When rutile titanium dioxide [No. 136] (+2% axial strain in the [100] direction) is calculated with CHGNet 0.3.0 (machine-learned potential), the volume is 11 Å³ per atom. As measured, unstrained TiO2 (P42/mnm) has a volume of 10.39 Å³/atom (diffraction).

We ran PBEsol on Nb₂WCN₂ [No. 6] and found that its volume is 11 Å³ per atom.

When 3R-tantalum disulfide is calculated with r2SCAN+D3(BJ) (remark: without LO-TO splitting), the highest zone-center phonon frequency is 407 cm⁻¹. Experimentally, TaS2 (2H, P63/mmc) has a highest zone-centre phonon of 404 cm⁻¹ (single crystal, 300 K, Raman spectroscopy).

When Pb₂TiTaO₆ [No. 123] (under an applied pressure of 12 GPa) is calculated with PBEsol, the volume is 12 Å³ per atom.

When PbBi₅ [No. 189] (under an applied pressure of 4.5 GPa) is calculated with PBE+D3, the volume is 29 Å³ per atom.

When ScBN₂ [No. 187] is calculated with LDA, the density of states within about 0.2 eV of the Fermi level is 0.427 states/eV per atom and the mean Fermi velocity is 1.757 10⁵ m/s.

We ran PBE on Pd₅CuSn₂ [No. 25] and found that its computed band gap is 0.0 eV.

When zinc-blende GaSb [F-43m] (-1.5% biaxial strain in the (111) plane) is calculated with PBE (remark: without LO-TO splitting), the highest zone-center phonon frequency is 218 cm⁻¹. As measured, GaSb (F-43m) has a highest zone-centre phonon of 226 cm⁻¹ (by Raman scattering, on a bulk sample).

We ran LAK on Ag₃In₃Sn₂ [No. 25] (under an applied pressure of 4 GPa) and found that its volume is 24 Å³ per atom.

We ran PBE on IrCoSi4 [P4/mmm] and found that its density of states within about 0.2 eV of the Fermi level is 0.347 states/eV per atom.

We ran PBEsol+D3 on SnSi₂CGe₂ [No. 44] (biaxial ε∥ = +2%, (001) plane) (remark: doubtful: the k-mesh, or the interpolation on it, may be too coarse) and found that its density of states within about 0.2 eV of the Fermi level is 0.217 states/eV per atom.

When Cd2HgS3 [I-4m2] (+1% biaxial strain in the (001) plane) is calculated with PBEsol, the energy relative to the unstrained cell is 0.650 meV/atom and the mean in-plane stress, positive in tension is 0.461 GPa.

When ordered Sc₀.₈Al₀.₂N [No. 166] is calculated with PET-OMat-S (machine-learned potential), the elastic constant C44 is 130.8 GPa, the Poisson's ratio (Hill average) is 0.216, the longitudinal speed of sound in a polycrystal is 9.558 km/s, the transverse speed of sound in a polycrystal is 5.749 km/s and the elastic Debye temperature is 853.4 K.

We ran PET-OMAD-S (machine-learned potential) on Sc5AlN6 [C2/m] (+1.6% biaxial strain in the (001) plane) and found that its energy relative to the unstrained cell is 6.991 meV/atom and its mean in-plane stress, positive in tension is 6.316 GPa.

When Zr2WMoS8 [P3m1] (+0.75% uniaxial strain along [1-100]) is calculated with LDA, the computed band gap is 0.0 eV.

We ran LAK on rock-salt iron(II) oxide and found that its net magnetic moment is 2.0 μB per atom.

When NaNiO₂ (sodium nickel oxide) [No. 63] (FM) is calculated with PBE+U, the net magnetic moment is 0.2 μB per atom.

We ran PBE on Ca₂AuGaO₄ [No. 123] and found that its volume is 14 Å³ per atom.

We ran LDA on ζ′-Ag₂Ga (under an applied pressure of 6 GPa) (remark: doubtful) and found that its density of states at the Fermi level is 0.311 states/eV per atom.

We ran PBE+D3(BJ) on ordered GaTe₀.₅Se₀.₅ [No. 164] (-3.6% uniaxial deformation along [0001], cell otherwise fixed) and found that its mean distance to the nearest neighbour is 2.502 Å, its shortest distance from Se to its first shell of neighbours is 2.519 Å and its longest distance from Se to its first shell of neighbours is 2.519 Å.

We ran r²SCAN on Sc₃Ga₂AlN₆ [No. 8] (under an applied pressure of 12 GPa) and found that its mean electron effective mass is 0.71 electron masses.

We ran HSE06@PBE on a nanosheet of MoW₃S₂Se₆ (biaxially strained in plane by -3%) (remark: doubtful) and found that its ionization potential is 5.2 eV.

When a nanosheet of GeSnS₂Se₂ (uniaxial strain εxx = +1.2%, x ∥ shortest lattice vector) is calculated with r²SCAN, the electron affinity is 5.6 eV.

We ran PBE on RbNaHI [No. 99] (+2% uniaxial deformation along [001], cell otherwise fixed) (remark: without LO-TO splitting) and found that its highest zone-center phonon frequency is 734 cm⁻¹.

We ran PBE on TiMoN2 [P-6m2] (+1% biaxial strain in the (0001) plane) and found that its density of states within about 0.2 eV of the Fermi level is 0.363 states/eV per atom and its mean Fermi velocity is 2.029 10⁵ m/s.

When VPF [No. 65] is calculated with PBEsol (remark: not the ground state), the density of states within about 0.2 eV of the Fermi level is 0.547 states/eV per atom, the spin polarisation near the Fermi level is 61.45 % and the largest spin moment on one atom is 1.994 μB.

We ran PBE on Cu₃TaAs₂I₂ [No. 35] (biaxial ε∥ = +0.75%, (010) plane) and found that its mean electron effective mass is 1.29 electron masses.

We ran PBE on Y2Zr3Al3 [Amm2] (-1% biaxial strain in the (010) plane) and found that its volume is 22 Å³ per atom.

When ordered Ga₀.₅Al₁.₅O₃ [No. 155] is calculated with WC (remark: doubtful: it includes the strain energy of another functional's geometry), the energy relative to the R3 order is 3.520 meV/atom.

When CoPtCu [No. 156] is calculated with PET-OMat-S (machine-learned potential), the shear modulus (Hill average) is 80.25 GPa, the Young's modulus (Hill average) is 210.5 GPa, the elastic constant C11 is 337.2 GPa, the elastic constant C12 is 131.8 GPa, the elastic constant C13 is 109.7 GPa and the elastic constant C33 is 301.9 GPa.

We ran PBEsol on HfMoN₂ [No. 59] (lattice parameters set to HfZrN₂ values) and found that its density of states within about 0.2 eV of the Fermi level is 0.231 states/eV per atom.

We ran PBEsol on WCoNi₂ [No. 47] (remark: not the ground state) and found that its density of states within about 0.4 eV of the Fermi level is 1.186 states/eV per atom and its largest spin moment on one atom is 0.765 μB.